Simulation summary

Compound	Symmetry	System	lab value	Functional	Remark	Result
wurtzite BeO	-	-	volume = 6.90 Å³/atom (diffraction)	r2SCAN	-	atomic volume 6.8 Å3/atom
CdI2-type Br$_{2}$Co	-	-	bulk modulus = 24.9 GPa	PBEsol	-	bulk modulus B 15 GPa
fcc Ca	Fm-3m, cubic	-	-	r²SCAN0	-	magnetic moment 0.00 μB/atom
calcite-type CCdO$_{3}$	-	-	a = 4.92, c = 16.295 Å (powder XRD)	BEEF-vdW	-	lattice parameter a 5.018 Å; cell length c 16.774 Å
Br$_{5}$Pb$_{2}$Rb	I4/mcm, tetragonal	lattice parameters and atomic positions from r2SCAN+rVV10	optical gap = 3.51 eV (tetragonal layered, powder, optical absorption spectroscopy)	QSGW with the vertex	-	calculated direct band gap 5.53 eV
NaP$_{2}$S$_{6}$Sm	P2$_{1}$/c, monoclinic	-	-	LAK	-	lattice parameter a 11.775 Å; b 7.368 Å; cell length c 11.229 Å; interaxial angle β 111.13 degrees
Ni4B3	Pnma	-	volume = 8.36 Å³/atom (diffraction)	rVV10	-	atomic volume 8.5 Å3/atom
KSbSe2	P-1	-	-	r2SCAN	-	lattice parameter a 6.540 Å; b 6.522 Å; cell length c 12.517 Å; interaxial angle alpha 98.13 degrees; interaxial angle β 99.26 degrees; γ 102.36 degrees
lacunar spinel GaSe$_{8}$V$_{4}$	F-43m, cubic	-	band gap = 0.17 eV (cubic lacunar spinel, single crystal, 300 K, infrared reflectivity)	r²SCANh	-	calculated VBM–CBM gap 0.95 eV
Mg2Si	Fm-3m	-	highest zone-centre phonon = 266.9 cm⁻¹ (300 K, infrared-active TO mode)	AM05	without LO-TO splitting	highest-frequency Γ mode without LO–TO splitting 281 cm⁻¹
CdI2-type I$_{2}$Mn	-	-	-	PBE+U	-	atomic volume 40.2 Å3/atom
FeB-type YPt	Pnma	-	-	rVV10	-	lattice parameter a 7.106 Å; b 4.558 Å; cell length c 5.636 Å
alpha-AlC$_{2}$Ti$_{3}$	-	-	highest zone-centre phonon = 663 cm⁻¹ (by Raman scattering)	r²SCAN+D3	without LO-TO splitting	highest-frequency Γ mode without LO–TO splitting 683 cm⁻¹
CdSe$_{4}$SnTl$_{2}$	I-42m, tetragonal	-	-	vdW-DF3-opt2	-	atomic volume 27.9 Å3/atom
CuRbS$_{3}$Zr	Cmcm, orthorhombic	-	band gap = 1.44 eV (diffuse reflectance)	B3LYP	-	calculated VBM–CBM gap 1.98 eV
Cl$_{5}$KPb$_{2}$	P2$_{1}$/c, monoclinic	-	-	optB88-vdW	it relaxed far from the starting structure; without LO-TO splitting	highest-frequency Γ mode without LO–TO splitting 214 cm⁻¹